Computed values

r²SCAN+U+rVV10 gives TiNb3O6 (R-3) a K0 of 167 GPa. DFT (r2SCAN) predicts that Ag3ScGeO5 (P-1, No. 2) has a total magnetic moment per atom of 0.0 μB per atom. DFT (r2SCAN) gives Y4O5 (C2/m, No. 12) a volume of 16 Å³ per atom. DFT (r2SCAN) gives Li4CoFeS4 (Cm, No. 8) a K0 of 43 GPa. r²SCAN+U+rVV10 gives a (100)-oriented surface of Cs3MnCl5 (I4/mcm, No. 140) a surface energy γ of 0.2 J/m². r²SCAN+rVV10 gives ZnCoS2 (I-42d) a calculated minimum direct band gap of 1.38 eV. DFT (r2SCAN) gives LiZnGaN2 (P63mc) a total magnetic moment per atom of 0.0 μB per atom. DFT (r2SCAN) predicts that a (21-30)-oriented surface of hexagonal CsMgCl3 has a surface energy γ of 0.2 J/m². r²SCAN+U gives Mg10NbV5O16 (Cm) a formation enthalpy of -2.6 eV atom⁻¹. r²SCAN+U predicts that Bi4Fe3O12 (I-43d) has a formation enthalpy of -1.3 eV atom⁻¹. DFT (r2SCAN) gives the (310) surface of GeS2 (Ibam) a surface energy γ of 0.0 J/m². DFT (r2SCAN) predicts that BaMnTaN3 (P2_1/c, No. 14) has a total magnetic moment per atom of 0.0 μB per atom. r²SCAN+rVV10 gives NbSbSe4 (P21/m) a density ρ of 5.80 g/cm3, an energy above the lowest-energy combination of other phases of 54 meV atom⁻¹, an energy of cohesion of 3.98 eV atom⁻¹ and a N(EF) of 0.13 per eV per atom. DFT (r2SCAN) gives CoAg6Sn (P3, No. 143) a formation enthalpy of 0.1 eV atom⁻¹. DFT (r2SCAN) predicts that the (01-12) surface of CoRhS3 (R-3) (no spin) has an ionization potential of 5.4 eV. DFT (r2SCAN) gives CoBe3 (Fm-3m) a volume of 8 Å³ per atom. DFT (r2SCAN) gives a (101)-oriented surface of PtSe (P4_2/mmc, No. 131) an ionization potential of 5.4 eV. DFT (r2SCAN) gives Ni9Ge (P4/mmm, No. 123) a volume of 11 Å³ per atom. r²SCAN+U+rVV10 gives CoSbO2(PO4) (P2_1/c, No. 14) (remark: the magnetic order is undecided) a site magnetic moment (max.) of 2.56 Bohr magnetons, a saturation magnetization of 0.34 T and an energy by which FM order is favored over the best competing order of -1 meV per magnetic atom. DFT (r2SCAN) gives Hf2Ta2B2C3 (P-3m1, No. 164) a total magnetic moment per atom of 0.0 μB per atom. r²SCAN+rVV10 predicts that YAg3PdO4 (R3, No. 146) has a volume of 15 Å³ per atom. r²SCAN+U gives NiFe2SiO6 (C2/m, No. 12) a site magnetic moment (max.) of 4.03 Bohr magnetons, a saturation magnetization of 0.12 T and an energy by which FM order is favored over the best competing order of -112 meV per magnetic atom. DFT (r2SCAN) gives a (110)-oriented surface of Mg2CoO4 (P4_122, No. 91) a surface energy γ of 1.3 J/m². hybrid DFT (HSE06) predicts that ScTh3P2O3N (P2_1/m, No. 11) has a calculated band-gap energy of 1.2 eV. r²SCAN+rVV10 predicts that RhNb2O7 (P2_1/c, No. 14) has a formation enthalpy of -2.3 eV atom⁻¹. DFT (r2SCAN) gives IrO2 (P-3m1, No. 164) (remark: the magnetic order is undecided) a site magnetic moment (max.) of 0.18 Bohr magnetons, a saturation magnetization of 0.13 T, an absolute value of the spin polarization at EF of 7 % and an energy by which FM order is favored over the best competing order of 1.3 meV per magnetic atom. r²SCAN+rVV10 predicts that WOSe (P312) has a calculated minimum direct band gap of 0.86 eV. DFT (r2SCAN) predicts that Ba2Sc2Se5 (Pnma) has a density ρ of 4.77 g/cm3, an energy above the lowest-energy combination of other phases of 80 meV atom⁻¹ and an energy of cohesion of 4.86 eV atom⁻¹. hybrid DFT (HSE06) gives BeMnAlBO6 (C2) a calculated minimum direct band gap of 3.15 eV, a density ρ of 4.17 g/cm3 and an energy above the lowest-energy combination of other phases of 69 meV atom⁻¹. DFT (r2SCAN) predicts that KCoO2 (P1) has a calculated band-gap energy of 0.4 eV. DFT (r2SCAN) predicts that In3Ge2 (P-3m1, No. 164) has a calculated band-gap energy of 0.0 eV. Experimentally, MoN (hexagonal delta, P63mc) has a bulk modulus of 335 GPa (powder, synchrotron XRD in diamond-anvil cell). DFT (r2SCAN) predicts that WC-type MoN (P-6m2, No. 187) has a K0 of 371 GPa.